Calculated properties

Within DFT-PBEsol, trigonal Cd2PCl (P3m1, No. 156) is found to have a mean atomic volume of 27.3 Å3/atom.
monoclinic W3AlMo2N6 (Cm, No. 8) was studied in PET-OMat-S (machine-learned potential), where its mean atomic volume equals 10.0 Å3/atom.
Within Stillinger-Weber (force field), cinnabar-type CdTe is found to have a mean atomic volume of 32.5 Å3/atom. As measured, CdTe (F-43m) has a volume of 34.01 Å³/atom (diffraction).
rhombohedral ordered MgAl0.75In0.25 (R-3m, No. 166) was studied in PET-MAD-S 1.6 (machine-learned potential), where its mean atomic volume equals 19.8 Å3/atom.
hexagonal TaSe2 (P63/mmc, No. 194) was studied in PBE+D3(BJ), where its mean atomic volume equals 21.4 Å3/atom. When it is measured, the volume is 21.58 Å³/atom (diffraction).
FeB (Pnma) was studied in DFT-PBEsol, where its mean atomic volume equals 7.7 Å3/atom. When it is measured, the volume is 8.23 Å³/atom (300 K, diffraction).
tetragonal RuIr (P4/mmm, No. 123) was studied in DFT-PBE, where its mean atomic volume equals 14.1 Å3/atom.
Within DFT-PBE, cubic VCoSi (F-43m, No. 216) is found to have a mean atomic volume of 13.2 Å3/atom. As measured, VCoSi (Pnma) has a volume of 12.23 Å³/atom (293 K, diffraction).